First-principles data

Crystal & Space group & Case & Theory & Product of resistivity and electron mean free path, averaged over directions [10⁻¹⁶ Ω m²] & Resistivity–mean free path product in the basal plane [10⁻¹⁶ Ω m²] & ρ × λ parallel to the c axis [10⁻¹⁶ Ω m²] & ν (Hill average) & Polycrystalline longitudinal elastic wave velocity vl [km s⁻¹] & Polycrystalline shear wave velocity [km s⁻¹] & experiment \\
\hline
MoVNb & No. 107 & - & PBEsol & 6.190 & 5.601 & 7.841 & 0.399 & 5.626 & 2.308 & MoVNb (alloy, Im-3m): Poisson's ratio = 0.375 (Hill average of constants from in-situ neutron diffraction) \\
MoZrSi2 & No. 166 & fixed ZrTaSi2 cell & r2SCAN & 17.25 & 13.59 & 37.30 & 0.320 & 5.797 & 2.980 & - \\